Calculated properties

| formula | space group | system | method | remark | result | measured |
|---|---|---|---|---|---|---|
| Li2Tl2SiS4 | C222, No. 21 | - | HSE06 hybrid DFT | - | computed band gap 2.80 eV | - |
| paraelectric SbSI | Pnma, No. 62 | - | HSE06 hybrid DFT | - | computed band gap 2.29 eV | optical gap = 1.95 eV (paraelectric, 300 K, optical absorption edge) |
| Sr2Au3Hg | Cm | - | r2SCAN meta-GGA | - | net moment 0.00 μB per atom | - |
| BiCl3 | P6322 | - | r²SCAN+D4 | - | density 4.51 g/cm³; energy above competing phases 9 meV/atom | BiCl3 (Pna21): density = 4.75 g/cm³ (printed as specific gravity) |
| iridium germanide IrGe | Pnma, No. 62 | - | r2SCAN meta-GGA | - | energy of formation -0.34 eV per atom | formation enthalpy = -66.21 kJ/mol (direct synthesis calorimetry) |
| intermetallic CaCu2Zn3 | P6/mmm, No. 191 | wavelength: 555, thickness: 10 | DFT (PBEsol) | - | least plasma energy over polarisations 6.06 eV; ratio of the second-greatest to the greatest of the three principal plasma energies 0.76; reflectance at 555 nm 75 %; plasmonic quality −ε1/ε2 at 555 nm 1.77; lightness L* 88; redness a* -4 | - |
| CsTaB2O6 | Cm, No. 8 | - | PBE0 | - | energy of formation -2.69 eV per atom | - |
| potassium chromium hafnium sulfide KCrHfS4 | P2/m, No. 10 | - | r2SCAN meta-GGA | - | largest atomic moment 2.78 μB; magnetisation 0.00 T; lead of parallel spins over the best other order -9 meV per magnetic atom | - |
| intermetallic K2BaMgPt | P4/nmm, No. 129 | - | DFT (PBEsol) | - | density 3.31 g/cm³; states at Fermi level 0.59 per eV per atom | - |
| monoclinic Li2SnO3 | C2/c | - | r2SCAN meta-GGA | - | volume 9.9 Å³ per atom | - |
| calcium tin telluride Ca3Sn4Te7 | R3, No. 146 | - | HSE06 hybrid DFT | - | computed band gap 1.42 eV | - |
| niobium silicide Nb3Si2 | P4/mbm, No. 127 | - | r²SCAN+rVV10 | - | share of sunlight that a flat surface absorbs 43 %; plasmonic quality −ε1/ε2 at 1550 nm 0.19; reflectance at 1550 nm 68 %; contrast of the reflectance between polarisations at 1550 nm 4 points | - |
| Cs4UO5 | I4 | temperature: 300 | Boltzmann equation in PET-OMat, on a structure that the potential relaxed and DFT didn't | - | mean lattice thermal conductivity at 300 K by the Boltzmann equation in a learned potential 1.04 W/(m K); lattice thermal conductivity in its best direction at 300 K by the Boltzmann equation in a learned potential 1.09 W/(m K); lattice thermal conductivity in its worst direction at 300 K by the Boltzmann equation in a learned potential 0.93 W/(m K); ratio of the best direction's lattice thermal conductivity to the worst's at 300 K by the Boltzmann equation in a learned potential 1.18; mean lattice thermal conductivity with one isotope of each element at 300 K by the Boltzmann equation in a learned potential 1.04 W/(m K); mean width of the phonons, as a share of their frequency, at 300 K by the Boltzmann equation in a learned potential 5.4 % | - |
| lithium calcium gallium nitride LiCaGaN2 | P21/c, No. 14 | - | r2SCAN meta-GGA | - | volume 11.7 Å³ per atom | - |
| lead gallium iodide PbGaI5 | P4/n, No. 85 | - | r²SCAN+rVV10 | - | volume 42.0 Å³ per atom | - |
| CaPbPoTe | P4/mmm | - | r²SCAN+rVV10 | - | density 7.05 g/cm³; energy above competing phases 40 meV/atom; cohesive energy 3.66 eV/atom | - |
| InAlTeO6 | P312, No. 149 | - | a calculation of effective masses (r²SCAN on HSE06's structure, without spin-orbit coupling) | or more | electrons' distance to the next band at their edge 5.00 eV; least vertical distance from the electrons' band to the next, near its edge, in r2SCAN 5.00 eV | - |
| strontium calcium titanium oxide SrCaTi2O6 | Pmc21, No. 26 | - | r²SCAN+rVV10 | - | net moment 0.00 μB per atom | - |
| lanthanum yttrium antimonide La3YSb2 | P-4m2, No. 115 | - | r2SCAN meta-GGA | - | resistivity at 300 K of a square wire 8 nm wide in r2SCAN 112.4 μΩ cm | - |
| CsCaTaO4 | R-3 | - | r2SCAN meta-GGA | - | density 4.66 g/cm³; cohesive energy 6.13 eV/atom | - |
| AgLuS2 | R-3m | - | r²SCAN+rVV10 | - | volume 20.3 Å³ per atom | - |
| RaIF | P4/nmm, No. 129 | temperature: 300 | Boltzmann equation in PET-MAD, on a structure that the potential relaxed and DFT didn't | - | mean lattice thermal conductivity at 300 K by the Boltzmann equation in a learned potential 0.69 W/(m K); lattice thermal conductivity in its best direction at 300 K by the Boltzmann equation in a learned potential 0.84 W/(m K); lattice thermal conductivity in its worst direction at 300 K by the Boltzmann equation in a learned potential 0.39 W/(m K); ratio of the best direction's lattice thermal conductivity to the worst's at 300 K by the Boltzmann equation in a learned potential 2.15; mean lattice thermal conductivity with one isotope of each element at 300 K by the Boltzmann equation in a learned potential 0.69 W/(m K); mean width of the phonons, as a share of their frequency, at 300 K by the Boltzmann equation in a learned potential 4.4 % | - |
| copper aluminum telluride CuAlTe2 | P-4m2, No. 115 | - | HSE06 hybrid DFT | - | net moment 0.00 μB per atom | - |
| HfSeS | P3m1, No. 156 | - | r2SCAN meta-GGA | - | net moment 0.00 μB per atom | - |